{"formula": "hexagonal dichromium nitride", "xc": "SCAN+rVV10", "cell volume per atom [Å3/atom]": 9, "observed": "volume = 9.97 Å³/atom (diffraction)"}
{"formula": "Sr3PbSe4", "sg": "Pmmm", "xc": "r²SCAN", "cell volume per atom [Å3/atom]": 31}
{"formula": "MgLi2TiSe4", "sg": "I-4", "xc": "LDA", "cell volume per atom [Å3/atom]": 23}
{"formula": "HfZrRu2Sb2", "sg": "P-4m2", "xc": "HSEsol", "cell volume per atom [Å3/atom]": 20}